Simulation summary

As measured, WS2 (P-6m2) has an optical gap of 2.02 eV (film, 1 layer, photoluminescence band centre). Calculations on WS2 (P-6m2) with HSE06+D3 yield a computed E_gap of 1.78 eV.
Calculations on Fe3Co3Cu4 (P3m1) with r²SCAN+rVV10 yield a computed E_gap of 0.00 eV.
Calculations on monoclinic MgPdGa (P2_1/c, monoclinic) with r²SCAN+SOC yield a computed E_gap of 0.00 eV.
Measurements on InN (P63mc) find a band gap of 0.7 eV (photoluminescence). With r²SCAN+D3(BJ), we obtain for rock-salt InN (Fm-3m) a computed E_gap of 0.43 eV.